{"formula": "delafossite AgAlO2", "sg": "R-3m", "case": "-1.6% uniaxial strain along [1-100]", "xc": "r2SCAN", "V/N [Å3/atom]": 11, "experimental value": "unstrained AgAlO2 (P63/mmc): volume = 11.09 Å³/atom (diffraction)"}
{"formula": "tetragonal TcZnPb2O6", "sg": "I4/m", "xc": "r2SCAN", "V/N [Å3/atom]": 12}
{"formula": "trigonal Ga4N2PAs", "sg": "P3m1", "case": "P3m1-type order, 40% pairs of dissimilar atoms", "xc": "PBEsol", "V/N [Å3/atom]": 16}
{"formula": "tetragonal Ga2TiZn", "sg": "P4/mmm", "xc": "PBEsol", "V/N [Å3/atom]": 15}
{"formula": "tetragonal Al5CoPt4", "sg": "P4/mmm", "xc": "r2SCAN+rVV10", "V/N [Å3/atom]": 14}
{"formula": "cubic CsPbCl3", "sg": "Pm-3m", "xc": "LDA", "V/N [Å3/atom]": 34, "experimental value": "volume = 35.22 Å³/atom (diffraction)"}
{"formula": "monoclinic LaSr5N4", "sg": "C2/m", "case": "(100) biaxial strain, ε = -0.5%", "xc": "PET-MAD-S 1.6 (machine-learned potential)", "V/N [Å3/atom]": 24}
{"formula": "tetragonal CI4", "sg": "I-42m", "case": "under uniaxial strain of -0.8% in the [110] direction", "xc": "rev-vdW-DF2", "V/N [Å3/atom]": 36}
{"formula": "rhombohedral Tl2O", "sg": "R-3m", "xc": "PET-MAD-S 1.6+D3(BJ) (machine-learned potential)", "V/N [Å3/atom]": 23, "experimental value": "volume = 22.51 Å³/atom (diffraction)"}
{"formula": "orthorhombic Al8Cu3NiRu4", "sg": "Amm2", "xc": "PET-OMat-S (machine-learned potential)", "V/N [Å3/atom]": 13}
{"formula": "tetragonal Fr2AsOF5", "sg": "I4mm", "case": "under an applied pressure of 1.5 GPa", "xc": "r2SCAN+D3(BJ)", "V/N [Å3/atom]": 20}
{"formula": "rhombohedral TiCdBr6", "sg": "R-3", "xc": "PET-OMAD-S (machine-learned potential)", "V/N [Å3/atom]": 27}
{"formula": "Mg3Y4Ag", "sg": "P4/mmm", "case": "-0.5% biaxial strain in the (110) plane", "xc": "PBEsol", "V/N [Å3/atom]": 25}
{"formula": "tetragonal Fe2TiSr3O9", "sg": "P4/mmm", "case": "under uniaxial strain of +0.8% in the [110] direction", "xc": "PBEsol", "V/N [Å3/atom]": 11}
{"formula": "monoclinic Cu7Au3", "sg": "C2/m", "xc": "HISS", "V/N [Å3/atom]": 14}
{"formula": "A15 V3Ir", "sg": "Pm-3n", "xc": "PBEsol", "V/N [Å3/atom]": 13, "experimental value": "volume = 13.70 Å³/atom (diffraction)"}